{"formula": "rhombohedral Y2CBr2", "sg": "R-3m, rhombohedral", "case": "arsenic on the carbon site, 1 in 7", "xc": "rVV10", "substitution energy [eV]": -1.43}
{"formula": "LaCrS3", "sg": "Pnma", "xc": "DFT-HSE06", "a-axis length [angstrom]": 7.850, "unit-cell parameter b [angstrom]": 3.815, "c-axis length [angstrom]": 13.17, "theoretical density [g/cm3]": 4.836, "avg. NN distance rNN [angstrom]": 2.517, "minimum nearest-neighbour distance [angstrom]": 2.380, "lab value": "a = 7.87, b = 3.85, c = 13.34 Å (on the paper's own axes); LaCrS3 (monoclinic, P21/c): density = 4.22 g/cm³ (single crystal, X-ray density)"}
{"formula": "rhombohedral PtPdNi2", "sg": "R-3m, rhombohedral", "case": "(11-20) surface, 6.6 Å film", "xc": "DFT-r2SCAN", "density of states within about 0.2 eV of the Fermi energy [states/eV per atom]": 0.981, "spin polarisation of the electronic states near the Fermi level [%]": -41.41, "highest spin magnetic moment among all atomic sites [μB]": 1.126}
{"formula": "triclinic Ti2Co3NiSi3Ge", "sg": "P1, triclinic", "xc": "DFT-r2SCAN", "average bond length from Ge to its 5 closest atoms [angstrom]": 2.289}
{"formula": "PdAg5", "sg": "Cmmm", "case": "Au substituting for Pd, 1 in 6", "xc": "r²SCAN+rVV10", "remark": "doubtful", "substitution energy [eV]": 0.11}
{"formula": "trigonal CoAl11", "sg": "P-3m1, trigonal", "case": "neutral aluminum monovacancy (site 4 of 6), 48-atom cell", "xc": "DFT-PBEsol", "density of states within about 0.4 eV of the Fermi energy [states/eV per atom]": 0.462, "spin polarisation of the electronic states near the Fermi level [%]": -8.97, "highest spin magnetic moment among all atomic sites [μB]": 0.634}
{"formula": "Na5H4F", "sg": "R-3m", "case": "neutral H vacancy (site 2 of 2), 40-atom cell", "xc": "DFT-PBEsol", "net spin magnetization integrated over the cell [μB]": 1, "highest spin magnetic moment among all atomic sites [μB]": 0.019}
{"formula": "monoclinic Ca2LaCu4Si4", "sg": "C2/m, monoclinic", "case": "silver on the copper site (3-fold site), 1 in 12", "xc": "DFT-HSE06", "substitution energy [eV]": 0.31}
{"formula": "tetragonal Fe2Ge", "sg": "I4/mmm, tetragonal", "case": "(110) surface, 10.8 Å film", "xc": "DFT-PBEsol", "magnetic moment per atom [μB/atom]": 1.51}
{"formula": "orthorhombic FeZn2", "sg": "Cmcm, orthorhombic", "case": "(010) surface, 13.9 Å film", "xc": "DFT-r2SCAN", "density of states within about 0.2 eV of the Fermi energy [states/eV per atom]": 0.407, "spin polarisation of the electronic states near the Fermi level [%]": -19.87, "highest spin magnetic moment among all atomic sites [μB]": 2.783}
{"formula": "Zr3TaSi2", "sg": "Fmm2", "case": "neutral Ta vacancy, 36-atom cell, from the pure elements", "xc": "PET-OMAD-S (machine-learned potential)", "defect formation energy [eV]": 2.97}
{"formula": "orthorhombic VSnS4", "sg": "Imma, orthorhombic", "case": "(110) surface, 4.9 Å film", "xc": "DFT-HSE06", "remark": "doubtful", "computed band gap [eV]": 0.90}